trigonal InGaAsBi (space group P3m1, trigonal) | PET-OMAD-S (machine-learned potential) | minimum optical phonon frequency ω_min at the Γ point (imaginary modes negative) 31.72 cm⁻¹
trigonal SrCa2As2 (space group P-3m1, trigonal), +1.2% biaxial strain in the (0001) plane | DFT (r2SCAN) | minimum optical phonon frequency ω_min at the Γ point (imaginary modes negative) 97.28 cm⁻¹ | one-third of the trace of the high-frequency dielectric tensor 6.476 | long-wavelength refractive index n_∞ averaged over polarisation directions 2.545 | optical anisotropy Δn (n_e − n_o) 0.085
cubic Cs2CdSnCl6 (space group Fm-3m, cubic) | WC | minimum optical phonon frequency ω_min at the Γ point (imaginary modes negative) -31.16 cm⁻¹
monoclinic AuGeTe4 (space group C2/m, monoclinic), -1.2% biaxial strain in the (010) plane | DFT-PBEsol | minimum optical phonon frequency ω_min at the Γ point (imaginary modes negative) 48.47 cm⁻¹
tetragonal ordered Rb0.25K0.75NaS (space group I4mm, tetragonal), +3.6% shear strain between [100] and [001] | DFT (r2SCAN) | minimum optical phonon frequency ω_min at the Γ point (imaginary modes negative) 71.38 cm⁻¹ | one-third of the trace of the high-frequency dielectric tensor 3.263 | long-wavelength refractive index n_∞ averaged over polarisation directions 1.806
Zn2BiS (space group R-3m) | hybrid DFT (HSE06) | minimum optical phonon frequency ω_min at the Γ point (imaginary modes negative) 52.76 cm⁻¹
orthorhombic KLaGe2O6 (space group Imm2, orthorhombic) | DFT-PBEsol | minimum optical phonon frequency ω_min at the Γ point (imaginary modes negative) 34.90 cm⁻¹
rhombohedral K2FCl (space group R-3m, rhombohedral) | SevenNet-0 (machine-learned potential) | minimum optical phonon frequency ω_min at the Γ point (imaginary modes negative) 90.87 cm⁻¹
monoclinic MoSn2Se6 (space group C2/m, monoclinic) | rVV10 | minimum optical phonon frequency ω_min at the Γ point (imaginary modes negative) 23.85 cm⁻¹
tetragonal Y3Pd2Zn (space group P4/mmm, tetragonal) | PET-OMat-S (machine-learned potential) | minimum optical phonon frequency ω_min at the Γ point (imaginary modes negative) 60.55 cm⁻¹
delafossite YCuO2 (space group R-3m, rhombohedral), +3% shear strain between [11-20] and [1-100] | DFT (r2SCAN) | minimum optical phonon frequency ω_min at the Γ point (imaginary modes negative) 122.4 cm⁻¹
LaLu2F3At6 (space group Cm) | rVV10 | minimum optical phonon frequency ω_min at the Γ point (imaginary modes negative) 47.18 cm⁻¹
cubic HgLaScCd (space group F-43m, cubic) | DFT-PBEsol | minimum optical phonon frequency ω_min at the Γ point (imaginary modes negative) 64.93 cm⁻¹
TiBiTe2 (space group P-6m2) | DFT (LDA) | minimum optical phonon frequency ω_min at the Γ point (imaginary modes negative) 33.76 cm⁻¹
perovskite potassium zinc trifluoride (space group Pm-3m, cubic) | DFT (r2SCAN) | minimum optical phonon frequency ω_min at the Γ point (imaginary modes negative) 131.9 cm⁻¹ | average lattice thermal conductivity at 300 K 3.287 W m-1 K-1 | average κ_L at 300 K (isotopically pure) 3.298 W m-1 K-1; vs measured: thermal conductivity 5.5 W/(m K) (295 K)
tetragonal ordered Sr0.5Ca0.5ZnCl4 (space group I-4, tetragonal) | DFT (r2SCAN) | minimum optical phonon frequency ω_min at the Γ point (imaginary modes negative) 64.14 cm⁻¹ | one-third of the trace of the high-frequency dielectric tensor 3.071 | long-wavelength refractive index n_∞ averaged over polarisation directions 1.752 | optical anisotropy Δn (n_e − n_o) -0.027
cubic potassium antimony hexafluoride (space group Fm-3m, cubic) | PET-MAD-S 1.6 (machine-learned potential) | minimum optical phonon frequency ω_min at the Γ point (imaginary modes negative) 10.82 cm⁻¹
AsSeI (space group P21/m) | r2SCAN+D3(BJ) | minimum optical phonon frequency ω_min at the Γ point (imaginary modes negative) 41.28 cm⁻¹
orthorhombic calcium indium oxide (space group Cmcm, orthorhombic), +1.5% biaxial strain in the (100) plane, other dimensions held | SevenNet-l3i5+D3(BJ) (machine-learned potential) | minimum optical phonon frequency ω_min at the Γ point (imaginary modes negative) 46.59 cm⁻¹
ZnMoO4 (space group P2/c) | DFT (LDA) | minimum optical phonon frequency ω_min at the Γ point (imaginary modes negative) 108.8 cm⁻¹
tetragonal Pt2Ag2Zn (space group I4/mmm, tetragonal) | DFT (LDA) | minimum optical phonon frequency ω_min at the Γ point (imaginary modes negative) 70.07 cm⁻¹
rhombohedral Ti3TaC2 (space group R-3m, rhombohedral) | MACE-MPA-0 (machine-learned potential) | minimum optical phonon frequency ω_min at the Γ point (imaginary modes negative) 129.6 cm⁻¹
wurtzite cadmium(II) sulfide (space group P63mc, hexagonal), +1% uniaxial strain along [0001] | r2SCAN+D3(BJ)-ATM | minimum optical phonon frequency ω_min at the Γ point (imaginary modes negative) 41.27 cm⁻¹ | one-third of the trace of the high-frequency dielectric tensor 5.398 | long-wavelength refractive index n_∞ averaged over polarisation directions 2.323; vs measured: unstrained CdS (wurtzite, P63mc): electronic permittivity 5.31, refractive index 2.506 (at 589 nm, 293 K)
rhombohedral Hg7S3SeTe3 (space group R3m, rhombohedral) | DFT (r2SCAN) | minimum optical phonon frequency ω_min at the Γ point (imaginary modes negative) 11.74 cm⁻¹
monoclinic HfNbTi2N2 (space group Pm, monoclinic) | DFT-PBEsol | minimum optical phonon frequency ω_min at the Γ point (imaginary modes negative) 87.02 cm⁻¹ | dimensionless electron–phonon coupling λ_el-ph 0.384 | mean free path of electrons at 300 K 4.556 nm
cubic Ba3GeO5 (space group P-43m, cubic) | SevenNet-l3i5 (machine-learned potential) | minimum optical phonon frequency ω_min at the Γ point (imaginary modes negative) 57.63 cm⁻¹
trigonal Zn3Ga3Si2TaO14 (space group P321, trigonal) | DFT (r2SCAN) | minimum optical phonon frequency ω_min at the Γ point (imaginary modes negative) -108.5 cm⁻¹ | one-third of the trace of the high-frequency dielectric tensor 3.712 | long-wavelength refractive index n_∞ averaged over polarisation directions 1.927 | optical anisotropy Δn (n_e − n_o) 0.056
rhombohedral PbRhCl6 (space group R-3m, rhombohedral), on the lattice of BaRhCl6 | DFT-PBEsol | minimum optical phonon frequency ω_min at the Γ point (imaginary modes negative) -47.43 cm⁻¹
orthorhombic HfSiGe2O8 (space group Cmm2, orthorhombic) | PET-MAD-S 1.6 (machine-learned potential) | minimum optical phonon frequency ω_min at the Γ point (imaginary modes negative) 104.9 cm⁻¹ | average lattice thermal conductivity at 300 K 14.00 W m-1 K-1 | average κ_L at 300 K (isotopically pure) 14.24 W m-1 K-1
cubic Y3InN (space group Pm-3m, cubic), +0.75% biaxial strain in the (001) plane | BEEF-vdW | minimum optical phonon frequency ω_min at the Γ point (imaginary modes negative) 110.3 cm⁻¹
orthorhombic MgScTiCSn (space group Pmmm, orthorhombic) | MACE-MPA-0 (machine-learned potential) | minimum optical phonon frequency ω_min at the Γ point (imaginary modes negative) 101.7 cm⁻¹
1T-vanadium(IV) sulfide, +3.38% shear strain between [11-20] and [0001] | HSE06+D3(BJ) | minimum optical phonon frequency ω_min at the Γ point (imaginary modes negative) 204.4 cm⁻¹